* KFe2PdCl8 [C2/m]: HSE06 calculated E_g 1.66 eV
* orthorhombic C₁₈H₁₀N₂S₂ [Pmn2₁]: HSE06 calculated E_g 3.04 eV
* monoclinic Y₂RuSnSi [C2/m]: HSE06 calculated E_g 0.00 eV
* tetragonal Cs₂(N₃)Br [P4/mbm]: HSE06 calculated E_g 5.27 eV
* tetragonal YZnAsO [P4/nmm]: GW (G0W0 from r²SCAN) calculated E_g 2.09 eV [measured: band gap = 1.9 eV (optical)]
* Li6H5F [C2/m]: HSE06 calculated E_g 4.96 eV
* Sc2Ni3Ga5 [Cmc21]: r²SCAN calculated E_g 0.00 eV
* Ca2V(PO4)(P2O7) [P21/c]: HSE06 calculated E_g 3.44 eV